{"formula": "monoclinic Mo3TaS5Se3", "sg": "Pm", "case": "-1.5% uniaxial strain along [001]", "xc": "optB88-vdW", "volume [Å³/atom]": 19.7}
{"formula": "monoclinic Zr3CN2", "sg": "C2/m", "case": "+3% uniaxial strain along [100]", "xc": "DFT-PBE", "volume [Å³/atom]": 12.6}
{"formula": "hexagonal CuIr", "sg": "P-6m2", "xc": "DFT-PBEsol", "volume [Å³/atom]": 13.1}
{"formula": "tetragonal NiLaBN", "sg": "P4/nmm", "case": "+2.4% biaxial strain in the (110) plane", "xc": "DFT (r2SCAN)", "volume [Å³/atom]": 13.4, "lab value": "unstrained NiLaBN (P4/nmm): volume 13.29 Å³/atom (diffraction)"}
{"formula": "rhombohedral yttrium scandate (YScO3)", "sg": "R-3c", "case": "at 3 GPa", "xc": "MACE-MPA-0 (machine-learned potential)", "volume [Å³/atom]": 12.5}
{"formula": "Fe2Ni2O", "sg": "Cmmm", "case": "-1.5% uniaxial strain along [001]", "xc": "DFT-PBEsol", "volume [Å³/atom]": 10.5}
{"formula": "tetragonal Al2InSc2N5", "sg": "I4/mmm", "case": "-1% uniaxial strain along [001]", "xc": "DFT-PBEsol", "volume [Å³/atom]": 10.5}
{"formula": "tetragonal TiHfPb2O6", "sg": "I4mm", "case": "at 5 GPa", "xc": "MACE-MPA-0 (machine-learned potential)", "volume [Å³/atom]": 13.2}
{"formula": "rock-salt tin telluride", "sg": "Fm-3m", "xc": "PET-OMAD-S (machine-learned potential)", "volume [Å³/atom]": 31.0, "lab value": "volume 31.55 Å³/atom (diffraction)"}
{"formula": "Co2Si", "sg": "P63/mmc", "case": "at 6 GPa", "xc": "DFT-PBEsol", "volume [Å³/atom]": 10.1, "lab value": "Co2Si (Pnma) at ambient pressure: volume 10.89 Å³/atom (diffraction)"}
{"formula": "rhombohedral barium stannate (BaSnO3)", "sg": "R32", "xc": "DFT-PBE", "volume [Å³/atom]": 16.5, "lab value": "BaSnO3 (Pm-3m): volume 13.87 Å³/atom (diffraction)"}
{"formula": "monoclinic Al2Ga3InN6", "sg": "Cm", "xc": "DFT (LDA)", "volume [Å³/atom]": 11.4}